First-principles data

In the lab, Ba3 Cl1 O10 P3 (Pca21) shows a = 14.277, b = 5.597, c = 14.159 Å (293 K, diffraction, on the paper's own axes). We ran BEEF-vdW on Ba3 Cl1 O10 P3 (No. 29) and found that its lattice constant a is 14.518 Å, its lattice constant b is 5.692 Å and its lattice constant c is 14.435 Å.
In the lab, B2 Cs1 Nb1 O6 (Pmn21) shows a = 7.527, b = 3.988, c = 9.717 Å (diffraction, on the paper's own axes). When B2 Cs1 Nb1 O6 (No. 31) is calculated with vdW-DF3-opt2, the lattice constant a is 7.580 Å, the lattice constant b is 3.970 Å and the lattice constant c is 9.705 Å.
In the lab, Pr2O3 (P-3m1) shows a = 3.85, c = 6 Å (powder X-ray diffraction). When hexagonal Pr$_{2}$O$_{3}$ is calculated with revTPSS, the lattice constant a is 3.891 Å and the lattice constant c is 6.030 Å.
As measured, PbBrF (P4/nmm) has a = 4.18, c = 7.59 Å. When matlockite-type PbBrF is calculated with MS2, the lattice constant a is 4.154 Å and the lattice constant c is 7.698 Å.
As measured, CaF2 (Fm-3m) has a = 5.46 Å (fluorite, 298 K). When CaF2 (Fm-3m) is calculated with hybrid DFT (HSE06), the lattice constant a is 5.468 Å.
Experimentally, Au2 Ho1 (I4/mmm) has a = 3.676, c = 8.934 Å (CaC2 type). We ran revPBE+D3 on Au2 Ho1 (No. 139) and found that its lattice constant a is 3.650 Å and its lattice constant c is 8.936 Å.
Experiment gives RhGe (Pnma) a = 5.7, b = 3.25, c = 6.48 Å (diffraction, on the paper's own axes). We ran hybrid DFT (HSE06) on RhGe (Pnma) and found that its lattice constant a is 5.593 Å, its lattice constant b is 3.454 Å and its lattice constant c is 6.215 Å.
When PtSi (Pnma) is measured, a = 5.595, b = 3.603, c = 5.932 Å (diffraction, on the paper's own axes). We ran B3LYP on MnP-type PtSi and found that its lattice constant a is 5.789 Å, its lattice constant b is 3.625 Å and its lattice constant c is 6.029 Å.